Simulation summary

crystal  space group  system  theory  remark  result  measured
KBiTe2  #166  +1.6% equibiaxial strain in (0001)  SevenNet-l3i5 (machine-learned potential)  -  V/N 38.7 Å³ per atom  -
Sc2InAlN4  I-4m2  -0.8% biaxial strain in the (100) plane  DFT (PBEsol)  -  V/N 10.9 Å³ per atom  -
InAlN2  #160  uniaxially strained by +1.6% along [0001], zero transverse strain  DFT (PBE)  -  m_e* 0.09 m₀  -
In3GaSbAs3  #160  -1% equibiaxial strain in (0001)  MACE-MPA-0 (machine-learned potential)  -  strain energy 1.919 meV atom⁻¹; avg. in-plane stress (+ = tension) -1.046 GPa  -
delta-WN  P-6m2  -  MACE-MPA-0 (machine-learned potential)  -  V/N 9.8 Å³ per atom  volume = 10.23 Å³/atom (diffraction)
W3TiS4Se4  #187  -  PBE+D3(BJ)  -  V/N 18.8 Å³ per atom  -
chalcopyrite copper gallium diselenide  -  +0.5% uniaxial strain parallel to [110]  MACE-MPA-0 (machine-learned potential)  without LO-TO splitting  highest Γ-point phonon frequency 222 cm-1  unstrained CuGaSe2 (chalcopyrite, I-42d): highest zone-centre phonon = 273 cm⁻¹ (single crystal, E mode, Raman)
CdSnSe2  #99  -  DFT-LDA  -  density of states N(E) averaged over approximately E_F ± 0.2 eV 0.228 states/eV per atom; average v_F 4.361 10⁵ m/s  -